KCrF3 (I4/mcm): theory against experiment

Curie-Weiss temperature: calculated: r2SCAN+U fit to orders 133 K; r2SCAN+U 125 K | experiment: 0 K (fitted 85-350 K); 2.7 K (magnetic susceptibility)
Néel temperature: calculated: r2SCAN+U 95 K | experiment: 46 K (magnetic susceptibility)
Volume: calculated: r2SCAN+U 14.67 Å³/atom; DFT-PBE 15.4 Å³/atom; DFT (r2SCAN) 14.59 Å³/atom; r2SCAN+U+rVV10 14.4 Å³/atom; DFT-PBEsol 14 Å³/atom; vdW-DF-C09 13.85 Å³/atom; r2SCAN+rVV10 14.33 Å³/atom | experiment: 14.69 Å³/atom (diffraction)